Simulation summary

tetragonal SrFe2As2 (strontium iron arsenide) in I4/mmm, #139
functional: r²SCAN0
remark: without LO-TO splitting
highest zone-center phonon frequency: 258 cm-1
experiment: highest zone-centre phonon 264 cm⁻¹ (tetragonal ThCr2Si2 type, 300 K, polarized Raman scattering)

monoclinic AlI3 (aluminum triiodide) in P21/c, #14
functional: HSE06
formation energy: -0.8 eV/atom
experiment: formation enthalpy -313.8 kJ/mol (298 K)

Tl2Ba2CaCu2O8 in I4/mmm
functional: BEEF-vdW
spin moment of Cu: 0.00 μB

orthorhombic RbC8 (rubidium graphite) in Fddd, #70
functional: vdW-DF-cx
lattice constant a: 4.970 Å
lattice constant b: 8.608 Å
lattice constant c: 22.229 Å
experiment: a = 4.926, b = 8.532, c = 22.471 Å (X-ray diffraction, on the paper's own axes)

NaH3Se2O6 in P21/c
functional: r2SCAN
volume: 12 Å³/atom

KLuW2O8 in C2/c
functional: LDA
calculated band gap: 3.4 eV

orthorhombic Ba2 Ga1 Te5 Y1 in Cmc21, #36
functional: PBEsol
lattice constant a: 4.434 Å
lattice constant b: 19.992 Å
lattice constant c: 13.871 Å
experiment: a = 4.441, b = 20.035, c = 14.053 Å (153 K, diffraction, on the paper's own axes)

spinel magnesium chromite
functional: PBE+U
remark: in its own antiferromagnetic order
net magnetic moment: 0.0 μB/atom

alpha-tungsten(VI) chloride
functional: PBEsol
volume: 27 Å³/atom
experiment: volume 25.50 Å³/atom (diffraction)

rock-salt europium monosulfide
functional: BLYP
spin moment of Eu: 6.78 μB

B4C in Cm
functional: r²SCANh
bulk modulus: 250 GPa
experiment: B4C (R-3m): bulk modulus 234.9 GPa (ceramic, 298 K, ultrasonic)

BaSn2S5 in Pccn
functional: r2SCAN
lattice constant a: 6.701 Å
lattice constant b: 10.754 Å
lattice constant c: 11.558 Å
experiment: a = 6.674, b = 10.607, c = 11.394 Å (293 K, diffraction, on the paper's own axes)

scheelite strontium tungsten oxide in I41/a, #88
functional: B3LYP
remark: without LO-TO splitting
highest zone-center phonon frequency: 933 cm-1
experiment: highest zone-centre phonon 921 cm⁻¹ (room-temperature Raman scattering)

zircon (ZrSiO4), on the r2SCAN structure
functional: r²SCAN with independent particles and G0W0's gap, where absorption reaches 1 per μm
remark: by direct transitions alone, 0.32 eV above the indirect gap
calculated optical gap: 7.62 eV
experiment: band gap 6.5 eV (body-centred tetragonal, approximate experimental value)

alpha-trimanganese tetroxide
functional: MS2
remark: in its own antiferromagnetic order
net magnetic moment: 0.0 μB/atom
experiment: saturation moment per atom 0.267 μB (in a field of 10 kOe)

La2S3 in Pnma
functional: r2SCAN
formation energy: -2.5 eV/atom
experiment: formation enthalpy -2.4545 eV/atom (rhomb, 298 K)

antiperovskite tetrairon mononitride
functional: PBE0
formation energy: -0.1 eV/atom
experiment: formation enthalpy -10.7 kJ/mol (298 K)

weissbergite (TlSbS2) in P-1
functional: PBE
formation energy: -0.3 eV/atom

rock-salt lanthanum monoantimonide, on the r2SCAN+rVV10 structure
functional: HISS
calculated band gap: 0.0 eV
experiment: band gap 0 eV (NaCl type, a metal, no gap)

PbFe12O19 in P63/mmc
functional: PBEsol
spin moment of Fe: 3.07 μB
spin moment of O: 0.10 μB

hexagonal Ag1 Gd1 Ge1 in P-62m, #189
functional: PBE
formation energy: -0.7 eV/atom

half-Heusler TiCoSn
functional: PBE0
lattice constant a: 5.995 Å
experiment: a = 5.997 Å (C1_b half-Heusler, 298 K)

tetragonal Cu3 Sb1 Se4 in I-42m, #121
functional: revPBE+D3
bulk modulus: 70 GPa

orthorhombic elemental iodine
functional: HSE06
lattice constant a: 8.326 Å
lattice constant b: 4.746 Å
lattice constant c: 9.833 Å
experiment: a = 7.159, b = 4.691, c = 9.801 Å (100 K, diffraction, on the paper's own axes)

CoBr2 in P-3m1
functional: HSEsol
calculated least direct gap: 3.35 eV
experiment: CoBr2 (P-3m1): band gap 3.0 eV (film, 1 layer, scanning tunnelling spectroscopy)

monoclinic Ag2 Ge1 In2 Se6 in Cc, #9
functional: PBEsol
volume: 26 Å³/atom
experiment: volume 25.76 Å³/atom (diffraction)

α-Sn in Fd-3m
functional: BLYP
TO phonon at Γ: 158 cm⁻¹
LO phonon at Γ: 158 cm⁻¹
experiment: zone-centre TO phonon 6 THz, or 200 cm⁻¹ (α, 90 K, inelastic neutron scattering), zone-centre LO phonon 6 THz, or 200 cm⁻¹ (α, 90 K, inelastic neutron scattering)

hexagonal WB4 (tungsten tetraboride) in P63/mmc, #194
functional: BEEF-vdW
bulk modulus: 294 GPa
experiment: WB4 (hexagonal hP10, P63/mmc): bulk modulus 262.5 GPa (single crystal, 295 K, single-crystal X-ray diffraction under pressure to 54 GPa)

trirutile zinc tantalate
functional: LDA
static dielectric constant: 37
experiment: ZnTa2O6 (Pbcn): static permittivity 38 (ceramic, microwave frequency)

monoclinic copper germanium sulphide
functional: PBE
elastic constant C33: 127 GPa
elastic constant C44: 27.7 GPa
elastic constant C66: 38.8 GPa

ScMn2 Laves phase
functional: revPBE
formation energy: -0.1 eV/atom

MgFe2O4 in Imma
functional: r²SCAN+D4
net magnetic moment: 0.0 μB/atom
experiment: MgFe2O4 (spinel, Fd-3m): saturation moment per atom 0.157 μB (extrapolated to 0 K)